Simulation summary

crystal; space group; case; theory; remark; result; experimental value
CaMgLaPt2; F222; -; DFT-r2SCAN; -; "near-Fermi-level density of states (DOS, window half-width ≈ 0.4 eV) 0.523 states/eV per atom; energy of mixing ΔE_mix (reference states: Mg2LaPt2 and Ca2LaPt2, both in space group I4/mmm) 12.85 meV per atom"; -
Nb4AuSiC2; P-6m2; (11-20) surface, 4.8 Å film; HSEsol; -; calculated bandgap 0.0 eV; -
ordered Cd0.25Zn0.75Te; P-4m2; neutral vacant cadmium site (Va(Cd)), supercell size: 32 atoms; DFT-HSE06; doubtful: the k-mesh, or the interpolation on it, may be too coarse; calculated maximum gap around the Fermi energy 1.853 eV; -
V2NiF12; P-1; 2D sheet, 1L; rVV10; -; ionization potential (IP) 8.2 eV; -
GdSr2O4(010); Pbam; 15.1 Å thick; DFT-HSE06; -; largest single-site spin moment (m_max) 6.822 Bohr magnetons; -
tetragonal silicon disulfide; I-42d; silicon-site selenium (Se(Si)), 1/8 substitution; DFT-PBEsol; doubtful; calculated maximum gap around the Fermi energy 0.786 eV; -
Nb5V; C2/m; (100) surface, 19.4 Å film; DFT-r2SCAN; -; surface energy per unit area 2.3 J m-2; -
UAsS(100); P4/nmm; 3.8 Å thick; DFT (LDA); -; calculated bandgap 0.0 eV; bulk UAsS (P4/nmm): band gap 0 eV (a metal, no gap)